| formula | symmetry | case | functional | remark | result | experiment |
|---|---|---|---|---|---|---|
| rhombohedral perovskite AlLaO3 | - | under 6 GPa | DFT-PBEsol | - | frequency of the lowest Γ-point optical mode (negative values denote imaginary frequencies) 28.58 cm^-1; ⟨ε_∞⟩ 4.771 | AlLaO3 (perovskite, R-3c) at ambient pressure: electronic permittivity = 4.51 (single crystal, FTIR reflectivity with factorized TO-LO fit) |
| Ni2Pt | Immm | on the lattice of Ru2Pt | DFT-PBE | - | net magnetization 0.62 Bohr magnetons per atom | - |
| Bi2SSb2Te5 | Pm | - | PBE+D3(BJ) | - | calculated bandgap energy 0.30 eV | - |
| KNaMgF4 | I4mm | - | mBJ | doubtful | hole effective mass (harmonic mean over directions) 7.180 mₑ | - |
| C2Ge2HfSi3 | Amm2 | - | PET-OMat-S (machine-learned potential) | without LO-TO splitting | ω_max(Γ) 769 cm^-1 | - |
| AlGaSb2 | P3m1 | - | optB88-vdW | - | volume per atom 29.8 Å^3/atom | - |
| Rb2SrPbBr6 | P21/c | -3.6% uniaxial strain along [100] | DFT (LDA) | - | hole effective mass (harmonic mean over directions) 0.502 mₑ | - |
| Co2Cu | I4/mcm | - | DFT (LDA) | - | DOS within ~0.2 eV of E_F 1.220 states/eV per atom; electron spin polarization in an energy window around E_F -71.49 %; maximum local spin moment 1.647 Bohr magnetons | - |
| cubic O2Zr | Fm-3m | - | PET-OMAD-S (machine-learned potential) | - | volume per atom 10.8 Å^3/atom | volume = 10.99 Å³/atom (diffraction) |
| AgGa8Na | C2/m | - | DFT (LDA) | doubtful: it includes the strain energy of another functional's geometry | enthalpy of formation -0.02 eV atom⁻¹ | - |
| AuTi | Pm-3m | using the TiPt cell parameters | WC | doubtful | net magnetization 0.28 Bohr magnetons per atom | - |
| AlGaIn6N8 | P3m1 | - | DFT-PBEsol | - | lattice parameter along the a axis 6.866 Å; c 5.568 Å; density 6.556 g cm⁻³; average nearest-neighbor distance ⟨d_NN⟩ 2.006 Å; shortest In nearest-neighbour distance 2.127 Å; largest In–ligand distance in the first coordination shell 2.173 Å | - |
| GeIn2Na2S6 | Cc | - | HSE06@PBE | - | calculated bandgap energy 3.25 eV | band gap = 3.17 eV (powder, 298 K, UV-vis diffuse reflectance) |
| CdHgTe2 | P3m1 | +0.5% biaxial strain in the (0001) plane | Stillinger-Weber (force field) | - | frequency of the lowest Γ-point optical mode (negative values denote imaginary frequencies) 45.28 cm^-1 | - |
| BaMgSe2 | R-3m | - | MACE-MPA-0 (machine-learned potential) | - | bulk modulus B 48 GPa | - |
| Mg2STe3Zn2 | Pm | - | DFT-PBE | - | hole effective mass (harmonic mean over directions) 0.339 mₑ | - |
| S3SeSn4 | - | 2D slab, under an in-plane biaxial strain of +2.25% | HSE06@PBE | - | calculated bandgap energy 1.59 eV | - |
| Lu4AlNbO10 | Cc | -3.6% biaxial strain in the (100) plane, other dimensions held | DFT-PBE | - | average nearest-neighbor distance ⟨d_NN⟩ 1.941 Å; shortest Nb nearest-neighbour distance 1.837 Å; largest Nb–ligand distance in the first coordination shell 1.917 Å | - |
| HgSO4 | F-43m | at 6 GPa | DFT-PBE | - | hole effective mass (harmonic mean over directions) 4.870 mₑ | - |
| β-N4Si3 | P63/m | -0.75% biaxial strain parallel to (10-10) | DFT-PBEsol | - | volume per atom 10.4 Å^3/atom | unstrained N4Si3 (P63/m): volume = 10.39 Å³/atom (200 K, diffraction) |
| CoRhRuTa | Pmmm | - | r2SCAN+rVV10 | - | calculated bandgap energy 0.00 eV | - |
| ScAlO3 | R3m | - | GW (G₀W₀@PBE) | - | calculated bandgap energy 4.76 eV | - |
| Fe2CoNi | P4/mmm | +1% biaxial strain in the (100) plane | TPSS | - | DOS within ~0.2 eV of E_F 1.150 states/eV per atom; average band velocity magnitude at E_F 2.424 10⁵ m/s; electron spin polarization in an energy window around E_F -75.09 %; maximum local spin moment 2.716 Bohr magnetons | - |
| Li2TaNbO6 | R3 | +1.5% biaxial strain in the (0001) plane | DFT-PBE | - | volume per atom 11.1 Å^3/atom | - |